At the LAK level, Ta2NbAl9 [Fmmm, orthorhombic] shows a N(E) within ~0.4 eV of EF of 0.146 states/eV per atom.

According to PBEsol, Mg2SiO4 [Fd-3m] (remark: doubtful) has a hole conductivity effective mass (directional harmonic mean) of 2.746 m_e.

At the LDA level, CdInAlO4 [R3m, rhombohedral] (biaxially strained by -0.75% in the (0001) plane) shows an effective mass of electrons of 0.23 m_e.

According to PBE, diamond cubic Si [Fd-3m] has a mean atomic volume of 20.5 Å³/atom. In experiments on it, the volume is 20.02 Å³/atom (300 K, diffraction).